Simulation summary

formula  symmetry  functional  atomic volume [A^3/atom]  observed
Br9Lu2Tl3  P-3m1  DFT (PBE)  36.4  -
AuPSi  P213  DFT (r2SCAN)  20.5  -
Fe2O5Sr2  I4/mmm  r2SCAN+U  13.4  Fe2O5Sr2 (Ima2): volume = 13.57 Å³/atom (diffraction)
As4Cs2Fe3Na  Ibam  DFT (r2SCAN)  29.0  -
H7Li2Ni5  C2/m  DFT (r2SCAN)  6.3  -
Ca3InGeI5  P3m1  optB86b-vdW  37.0  -
BeSiO3  C2221  r2SCAN0  9.2  -
GaLaO4Sr  I4mm  r2SCAN+rVV10  13.2  -
Cu2O(SeO3)  R3m  DFT (r2SCAN)  13.2  -
NiP2Ti2  Cmc21  DFT (r2SCAN)  14.0  -
Ag3Bi2Rb3  R-3m  r2SCAN+rVV10  33.8  -
Cu2GaAlSe4  I-4  r2SCAN+rVV10  21.4  -